Task: estimate the r²SCAN result for WB2O6 (space group Pmn21).
Answer: enthalpy of formation -2.4 eV per atom

Task: estimate the r2SCAN+rVV10 result for ZnGaSbTe (space group Pmm2, No. 25).
Answer: crystallographic density D_x 5.60 g cm⁻³ and energy of cohesion 2.80 eV per atom

Task: estimate the r²SCAN result for Al₂TeO₆ (space group Pnma, No. 62).
Answer: r2SCAN high-frequency relative permittivity 3.31

Q: What does r²SCAN give for Ti₂B₂C (space group R3̄m, No. 166)?
A: The enthalpy of formation is -1.1 eV per atom.

Task: estimate the HSE06 result for NaLaTe₂ (space group R3̄m, No. 166).
Answer: theoretical band gap E_g 2.0 eV

Task: estimate the r²SCAN result for the (01-12) surface of Mg13AlTe7Se7 (space group R3).
Answer: specific surface energy 0.5 J/m^2

Task: estimate the an estimate of Ce³⁺'s light (PBEsol ΔSCF and a learned potential's force constants, scaled to measurement) result for Ba₃CaBe₄(CN₂)₂N₄ (space group P4/nbm, No. 125) (site: Ba1).
Answer: estimated photon energy of 5d → 4f emission from trivalent cerium 2.12 eV

Q: What does r2SCAN+rVV10 give for a (010) slab of CsLa₃SnTe₃ (space group Pmmn, No. 59) (remark: may be polar)?
A: The specific surface energy is 0.8 J/m^2.

Q: What does HSE06 give for Ag8PbMg16CdGa6S32 (space group P-42m)?
A: The theoretical band gap E_g is 1.8 eV.

Q: What does r²SCAN give for a (110) slab of La₃SiN (space group Pm3̄m, No. 221)?
A: The specific surface energy is 0.9 J/m^2.

Task: estimate the r²SCAN result for Ti25Pd27Sn26 (space group R3).
Answer: crystallographic density D_x 7.75 g cm⁻³ and decomposition energy (negative if stable) 30 meV/atom

Q: What does r2SCAN+rVV10 give for PuCl₅ (space group C2/c, No. 15)?
A: The bulk modulus B_0 is 14 GPa.